Calculated properties

1. Cd2SSe in P-4m2, +3.6% shear strain between [100] and [001]: Stillinger-Weber (force field) frequency of the lowest Γ-point optical mode (negative values denote imaginary frequencies) 117.9 1/cm
2. WMoS4 in P-6m2, +2.25% biaxial strain in the (0001) plane, other dimensions held: PBE+D3(BJ) frequency of the lowest Γ-point optical mode (negative values denote imaginary frequencies) 29.30 1/cm, average ε$_∞$ 12.38
3. orthorhombic Sn$_2$Cu$_3$Ni$_3$ in Pmm2: MACE-MPA-0 (machine-learned potential) frequency of the lowest Γ-point optical mode (negative values denote imaginary frequencies) 94.62 1/cm
4. cubic NbSTe in F$\bar{4}$3m: PBE frequency of the lowest Γ-point optical mode (negative values denote imaginary frequencies) 63.39 1/cm
5. RbIn3Se2 in P6/mmm: PET-OMAD-S (machine-learned potential) frequency of the lowest Γ-point optical mode (negative values denote imaginary frequencies) -50.05 1/cm
6. trigonal Cu$_3$Co$_7$ in P3m1: PET-OMat-S (machine-learned potential) frequency of the lowest Γ-point optical mode (negative values denote imaginary frequencies) 37.95 1/cm
7. trigonal GaYN$_2$ in P3m1: PBE frequency of the lowest Γ-point optical mode (negative values denote imaginary frequencies) 138.6 1/cm
8. fluorite CdF$_2$ in Fm$\bar{3}$m: revPBE frequency of the lowest Γ-point optical mode (negative values denote imaginary frequencies) 175.5 1/cm
9. trigonal InAuSe$_2$ in P3m1: SevenNet-l3i5 (machine-learned potential) frequency of the lowest Γ-point optical mode (negative values denote imaginary frequencies) 21.72 1/cm
10. monoclinic NiHgPd$_2$O$_4$ in C2/m: MACE-MPA-0 (machine-learned potential) frequency of the lowest Γ-point optical mode (negative values denote imaginary frequencies) 72.06 1/cm
11. monoclinic WHfO$_5$ in Cm: PBEsol frequency of the lowest Γ-point optical mode (negative values denote imaginary frequencies) 57.96 1/cm
12. hexagonal Fe$_4$MnNb in P$\bar{6}$m2: SevenNet-l3i5 (machine-learned potential) frequency of the lowest Γ-point optical mode (negative values denote imaginary frequencies) 55.49 1/cm
13. sinoite (Si$_2$N$_2$O), biaxially strained by +1.2% in the (010) plane: PBEsol frequency of the lowest Γ-point optical mode (negative values denote imaginary frequencies) 171.5 1/cm, average ε$_∞$ 3.392, direction-averaged n(0) 1.842; vs lab value: unstrained Si2N2O (Cmc21): refractive index = 1.74 (at 589 nm, least principal value)
14. tetragonal Sn$_2$CdCa in P4/mmm, ε$_{biax}$ = +2.4% in the (001) plane, all other strains zero: PBE frequency of the lowest Γ-point optical mode (negative values denote imaginary frequencies) 30.78 1/cm
15. TaSe$_2$, two-dimensional crystal: PET-MAD-S 1.6 (machine-learned potential) frequency of the lowest Γ-point optical mode (negative values denote imaginary frequencies) 140.9 1/cm
16. trigonal Cu$_2$NiCo in P3m1: EAM (force field) frequency of the lowest Γ-point optical mode (negative values denote imaginary frequencies) 43.06 1/cm
17. tetragonal PbHfSrBaO$_6$ in P4$_2$/mmc: PBEsol frequency of the lowest Γ-point optical mode (negative values denote imaginary frequencies) -167.3 1/cm
18. V2SeP in P-6m2: PET-OMat-S (machine-learned potential) frequency of the lowest Γ-point optical mode (negative values denote imaginary frequencies) 212.4 1/cm
19. graphite (C) in P6$_3$/mmc, biaxially strained by -1% in the (0001) plane: r2SCAN+rVV10 frequency of the lowest Γ-point optical mode (negative values denote imaginary frequencies) 48.67 1/cm
20. HfSiO4 in P2: r2SCAN frequency of the lowest Γ-point optical mode (negative values denote imaginary frequencies) 47.92 1/cm, average ε$_∞$ 2.793, direction-averaged n(0) 1.671; vs lab value: HfSiO4 (phase not stated): electronic permittivity = 3.8
21. RhCu in Pmma: PBE frequency of the lowest Γ-point optical mode (negative values denote imaginary frequencies) 101.3 1/cm
22. monoclinic Al$_2$GaIn$_2$P$_5$ in Cm: MACE-MPA-0 (machine-learned potential) frequency of the lowest Γ-point optical mode (negative values denote imaginary frequencies) 68.29 1/cm
23. MgI2 in R-3m: PBE+D3(BJ) frequency of the lowest Γ-point optical mode (negative values denote imaginary frequencies) 64.88 1/cm
24. rhombohedral SnPbSb$_2$ in R3m: PET-OMAD-S+D3(BJ) (machine-learned potential) frequency of the lowest Γ-point optical mode (negative values denote imaginary frequencies) 16.55 1/cm
25. In3GaSe2S2 in P3m1, -3% biaxial strain in the (0001) plane, other dimensions held: PBE+D3(BJ) frequency of the lowest Γ-point optical mode (negative values denote imaginary frequencies) 21.91 1/cm
26. CaF2-type NiSi$_2$, biaxially strained by +3% in the (001) plane: GFN1-xTB (tight binding) frequency of the lowest Γ-point optical mode (negative values denote imaginary frequencies) 134.3 1/cm
27. cubic SnSi$_3$C$_4$ in P$\bar{4}$3m, uniaxially strained by -0.8% along [111]: r2SCAN frequency of the lowest Γ-point optical mode (negative values denote imaginary frequencies) 228.2 1/cm, average ε$_∞$ 7.322, direction-averaged n(0) 2.706
28. tetragonal Co$_6$WTa in P4/mmm: EAM (force field) frequency of the lowest Γ-point optical mode (negative values denote imaginary frequencies) 115.1 1/cm
29. tetragonal SnCeBa$_2$O$_6$ in P4/mmm: MACE-MPA-0 (machine-learned potential) frequency of the lowest Γ-point optical mode (negative values denote imaginary frequencies) -58.22 1/cm
30. Mn2Co4InAl in R-3m: MACE-MPA-0 (machine-learned potential) frequency of the lowest Γ-point optical mode (negative values denote imaginary frequencies) 124.2 1/cm
31. monoclinic Au$_8$HfSrSb$_4$ in C2/m: PET-OMAD-S (machine-learned potential) frequency of the lowest Γ-point optical mode (negative values denote imaginary frequencies) 25.56 1/cm
32. cubic TiGeO$_4$ in F$\bar{4}$3m, pressure: 6 GPa: PBEsol frequency of the lowest Γ-point optical mode (negative values denote imaginary frequencies) -147.9 1/cm